* Nb2Ni9Zn (P4/mmm): r2SCAN meta-GGA volume-normalised absorption cross-section of a small spherical particle in water over 400–700 nm 8.4 μm²/μm³, volume-normalised absorption cross-section of a small spherical particle in water over 700–1350 nm 2.3 μm²/μm³
* BaYPt2Ga2 (P-3m1): r2SCAN meta-GGA CIELAB lightness L* 81, colour parameter a* 0.00, CIELAB b* 17, CIELAB chroma C* 17
* La5Pb3P (No. 193): r2SCAN meta-GGA stiffness matrix element C11 112 GPa, stiffness matrix element C12 33.0 GPa, stiffness matrix element C13 31.6 GPa, stiffness matrix element C33 69.6 GPa, stiffness matrix element C44 24.7 GPa
* CaWB3 (P21/m): r2SCAN meta-GGA real permittivity ε′ at 633 nm 2.7, imaginary part of the dielectric function at 633 nm 19
* Pb2MgO2Cl2 (No. 12): r2SCAN+rVV10 Pb 6s orbital occupancy per atom 1.8, band center ε_6s − E_VBM of occupied Pb states -5.55 eV, Pb 6p orbital occupancy per atom 1.1, band center ε_6p − E_VBM of occupied Pb states -2.47 eV, O 2p orbital occupancy per atom 5.1, band center ε_2p − E_VBM of occupied O states -2.09 eV
* NaCuSnCl6 (No. 163): r2SCAN+rVV10 formation energy per atom -1.28 eV atom⁻¹
* Ti2TaCo3 (No. 123): r2SCAN meta-GGA D(E_F) with spin-orbit interaction 0.60 per eV per atom, E_coh (SOC) 5.45 eV atom⁻¹
* Ca2MnNpO6 (No. 148): r2SCAN+U hole effective mass in the ab plane 3.6 m_e, m*_h,∥c 1.5 m_e
* BaYBr4 (No. 15): r2SCAN+rVV10 spectral width of the indefinite-permittivity range 1.49 eV, mean interband ε″ (800–2500 nm) 1.8
* Ac2MgFeO6 (No. 12): r2SCAN+U VB1–VB2 splitting in the spin channel of the VBM 0.75 eV, energy separation between the spin-up and spin-down valence-band maxima 0.69 eV
* LaRh2Al5 (No. 71): r2SCAN meta-GGA reflectivity (450 nm) 48 %, reflectivity (550 nm) 54 %, reflectivity (633 nm) 54 %, reflectivity (650 nm) 55 %
* Cs2Pd(NO2)2Cl2 (No. 2): r2SCAN shifted to the HSE06 gap direct absorption onset at α = 1 μm⁻¹ 4.18 eV, calculated onset energy in excess of the band gap E_g 0.17 eV, direct absorption onset at α = 10 μm⁻¹ 4.27 eV, linear absorption coefficient (direct transitions, 589 nm) 0.00 per μm, limiting efficiency of a 0.5-micrometre-thick solar cell based on the direct absorption spectrum 0.0 %
* inverse Heusler Mn2NiIn: r2SCAN meta-GGA ε_2 at 3 eV excluding the intraband (Drude) term 18, ε_2 at 5 eV excluding the intraband (Drude) term 11
* Cu5Zn7 (No. 12): r2SCAN meta-GGA unscreened Drude plasma frequency ħω_p 8.11 eV, unscreened plasma energy (minimum over polarisation directions) 7.93 eV, ħω of the lowest plasmon 12.47 eV, plasmonic quality factor −ε_1/ε_2 at 633 nm 1.5, total solar absorptance of an opaque surface 20 %, luminous transmittance of a 10 nm thick film 33 %
* C13H17NO3 (No. 9): r2SCAN+rVV10 Bader partial charge averaged over C sites 0.23 e, Bader partial charge averaged over H sites 0.11 e, Bader partial charge averaged over O sites -1.21 e, Bader partial charge averaged over N sites -1.32 e
* Eu3PbN (No. 221): r2SCAN+rVV10 CIELAB lightness L* 69, colour parameter a* 2, CIELAB b* -2, CIELAB chroma C* 2
* Mg6NiCoO8 (No. 123): r2SCAN+U shear modulus G 124 GPa, E-modulus 301 GPa, transverse contraction ratio 0.21, calculated density 4.36 g/cm³, bulk modulus (K) 175 GPa, universal elastic anisotropy (A_U) 0.06
* Zn3InSb3 (No. 148): r2SCAN+rVV10 CIELAB lightness L* 75, colour parameter a* -1, CIELAB b* -6, CIELAB chroma C* 6
* Ba2Ir2Sn2B (No. 12): r2SCAN meta-GGA Bader partial charge averaged over Ba sites 1.30 e, Bader partial charge averaged over Ir sites -1.37 e, Bader partial charge averaged over Sn sites -0.07 e, Bader partial charge averaged over B sites 0.28 e
* Ba2Pd4Ge3Sb (No. 115): r2SCAN meta-GGA ε_2 at 0.5 eV excluding the intraband (Drude) term 59, ε_2 at 0.75 eV excluding the intraband (Drude) term 39, ε_2 at 1 eV excluding the intraband (Drude) term 35, ε_2 at 1.25 eV excluding the intraband (Drude) term 31, ε_2 at 1.5 eV excluding the intraband (Drude) term 22, ε_2 at 2 eV excluding the intraband (Drude) term 13
* Ba2IrO4 (No. 14): HSE06 hybrid DFT calculated E_g^dir 2.33 eV [lab value: Ba2IrO4 (I4/mmm): band gap = 0.11 eV (film, 295 K, optical absorption edge)]
* 1T-VSeS: r2SCAN+rVV10 plasma energy ħω_p 1.41 eV, rms Fermi velocity ⟨v_F²⟩^(1/2) 2.21 ×10⁵ m/s, electrical resistivity times electron MFP 83.5 ×10⁻¹⁶ Ω m², smallest principal plasma frequency 0.38 eV, maximum Drude plasma frequency 1.70 eV, resistivity–mean free path product along the best axis 59.4 ×10⁻¹⁶ Ω m²
* La2Ir4ZnGa3 (No. 115): r2SCAN meta-GGA plasma energy ħω_p 3.40 eV, rms Fermi velocity ⟨v_F²⟩^(1/2) 4.65 ×10⁵ m/s, electrical resistivity times electron MFP 20.3 ×10⁻¹⁶ Ω m², smallest principal plasma frequency 2.86 eV, maximum Drude plasma frequency 3.65 eV, resistivity–mean free path product along the best axis 17.5 ×10⁻¹⁶ Ω m²
* CsTlZrF6 (No. 149): r2SCAN meta-GGA formation energy per atom -3.38 eV atom⁻¹
* AgZnGa (No. 107): r2SCAN meta-GGA unscreened Drude plasma frequency ħω_p 8.26 eV, unscreened plasma energy (minimum over polarisation directions) 6.36 eV, ħω of the lowest plasmon 11.41 eV, plasmonic quality factor −ε_1/ε_2 at 633 nm 0.81, total solar absorptance of an opaque surface 22 %, luminous transmittance of a 10 nm thick film 18 %
* Y2Ni3Sn5 (Cmc21): r2SCAN meta-GGA shortest Ni–Sn bond length 2.53 Å, shortest Y–Ni bond length 2.76 Å, shortest Y–Sn bond length 3.11 Å
* Sr2CuGa (P21/m): r2SCAN meta-GGA density of states at the Fermi level 0.50 per eV per atom
* SrFePdP (No. 129): r2SCAN meta-GGA plasma energy ħω_p 3.44 eV, rms Fermi velocity ⟨v_F²⟩^(1/2) 4.87 ×10⁵ m/s, electrical resistivity times electron MFP 25.7 ×10⁻¹⁶ Ω m², smallest principal plasma frequency 1.27 eV, maximum Drude plasma frequency 4.12 eV, resistivity–mean free path product along the best axis 18.8 ×10⁻¹⁶ Ω m²
* Rb6Au2ICl3 (No. 12): r2SCAN+rVV10 Bader partial charge averaged over Rb sites 0.83 e, Bader partial charge averaged over Au sites -0.79 e, Bader partial charge averaged over I sites -0.80 e, Bader partial charge averaged over Cl sites -0.86 e
* BaLaIrO6 (No. 149): r2SCAN meta-GGA Bader partial charge averaged over Ba sites 1.68 e, Bader partial charge averaged over La sites 2.16 e, Bader partial charge averaged over Ir sites 2.42 e, Bader partial charge averaged over O sites -1.04 e
* CsOsWO6 (No. 74): r2SCAN meta-GGA hole effective mass along the a axis 0.65 m_e, m*_h,∥c 3.4 m_e, hole eff. mass (b direction) 5.5 m_e
* Mg3ZrIn4 (No. 139): r2SCAN meta-GGA Zr 4d orbital occupancy per atom 3.4, E_F-referenced center of mass of the occupied Zr 4d partial DOS -1.80 eV, In 5s orbital occupancy per atom 1.3, E_F-referenced center of mass of the occupied In 5s partial DOS -5.84 eV, In 5p orbital occupancy per atom 2.7, E_F-referenced center of mass of the occupied In 5p partial DOS -3.07 eV